Compound; Symmetry; System; observed; Method; Remark; Result
TcNi; P4/mmm; -; -; AM05; -; average volume per atom 12.1 A^3/atom
SnPbSTe; #8; -; -; HSE06; -; theoretical min. direct gap 0.707 eV
In2GaSe2S; #8; -; -; PBE+D3(BJ); -; "lattice parameter along the a axis 16.41 angstrom; lattice parameter b 3.883 angstrom; unit-cell parameter c 12.11 angstrom; density 5.093 g/cm3; mean NN distance 2.531 angstrom; angle between the a and c axes of the conventional cell 124.2 °"
In2AlN3; #156; neutral vacancy on the In sublattice (site 2 of 4), 36-atom cell; -; PBE; -; "net magnetic moment of the simulation cell (spin only) 2.999 Bohr magnetons; maximum local spin moment 0.499 Bohr magnetons"
orthorhombic CoTe2; Pnnm; (010) surface, 12.6 Å film; -; PBE; -; average DOS within approximately ±0.2 eV of the Fermi level 0.511 states/eV per atom
BiSbBr6; #146; Bi-site Si, 1 in 4; -; PBE+D3(BJ); -; energy of substitution 1.49 eV
chalcopyrite MgSnAs2; I-42d; (110) surface, 4.3 Å film; -; PBE; -; surface energy per unit area 0.46 J m⁻²
RhCu2Ag; P2/m; -; -; PET-OMat-S (machine-learned potential); -; "Voigt–Reuss–Hill shear modulus 47.94 GPa; Hill Young's modulus E_H 129.6 GPa; highest phonon frequency at q = 0 for the cell used in the calculation 241.8 1/cm; formation energy referenced to the Cmmm phases of RhCu3 and RhAg3 80.16 meV/atom; Poisson's ratio (Voigt–Reuss–Hill average) 0.352; polycrystalline longitudinal elastic wave velocity v_l 4.574 km/s"
Hf2TiCN2; Imm2; (010) surface, 6.8 Å film; -; r2SCAN; -; average DOS within approximately ±0.2 eV of the Fermi level 0.294 states/eV per atom
CoAg (11-20); #187; 6.7 Å film; -; LDA; doubtful: it includes the strain energy of another functional's geometry; surface energy per unit area 1.70 J m⁻²
MgSiO3; #12; -; MgSiO3 (enstatite, Pbca): band gap = 8.8 eV (300 K, normal-incidence specular reflectance); PBE+D3(BJ); -; "theoretical largest energy gap near the Fermi level 4.461 eV; theoretical energy gap between occupied and unoccupied states 4.461 eV"
LaCu2; #191; -; a = 4.346, c = 3.82 Å (300 K, powder X-ray diffraction); PBEsol; -; "lattice parameter along the a axis 4.273 angstrom; unit-cell parameter c 3.745 angstrom; density 7.459 g/cm3; mean NN distance 2.677 angstrom; shortest interatomic distance 2.467 angstrom"
FeSeS; #31; -; -; PBEsol; -; ΔH_f -0.57 eV atom⁻¹
Ga2AlPAs2 (11-20); #156; 4.0 Å film; -; HSE06@PBE; -; EA 3.41 eV
ordered Sn0.25Si0.25Ge0.5; #1; neutral vacancy on the Sn sublattice (site 2 of 3), 24-atom cell; -; PBE; doubtful: the cell, or its vacuum, may be too small for this result; "mean outward displacement of first-shell atoms from the defect site 0.022 angstrom; maximum host-atom displacement 0.713 angstrom"
rock-salt AlAs (0 0 1); #225; 8.0 Å film; -; PBE; -; electron work function 4.79 eV
TiW3 (1 0 0); #12; 13.4 Å film; -; PBEsol; -; average DOS within approximately ±0.2 eV of the Fermi level 0.868 states/eV per atom
ThAl3; #194; -; -; PBEsol; -; "average DOS within approximately ±0.4 eV of the Fermi level 0.511 states/eV per atom; Voigt–Reuss–Hill shear modulus 43.95 GPa; Hill Young's modulus E_H 113.5 GPa; elastic stiffness constant C11 127.3 GPa; elastic stiffness constant C12 77.16 GPa; elastic stiffness constant C13 62.64 GPa"
LiPd2Sn; #225; neutral antisite Sn on the Li sublattice, 32-atom cell, from the pure elements; -; LDA; doubtful: it includes the strain energy of another functional's geometry; E_form 0.98 eV
rock-salt YBi (0 0 1); -; 15.8 Å film; -; PBE; -; "mean NN distance 3.120 angstrom; slab thickness between the outermost nuclei 12.96 angstrom; shortest interatomic distance 3.053 angstrom"
SnGe2SiO8; P-1; -; -; PBE; -; ΔH_f -1.65 eV atom⁻¹
Pb3Sn2GeP6; #157; -; -; PBE+D3; doubtful: it includes the strain energy of another functional's geometry; formation energy referenced to the P3m1 phases of PbSnP2 and PbGeP2 -3.488 meV/atom
CuAl3 (1 1 1); #221; 6.7 Å film; -; SevenNet-0 (machine-learned potential); -; surface energy per unit area 0.55 J m⁻²
lacunar spinel V4GaS8 (0 0 1); #216; 14.6 Å film; -; PBE; -; "mean NN distance 2.307 angstrom; slab thickness between the outermost nuclei 12.56 angstrom; shortest interatomic distance 2.223 angstrom"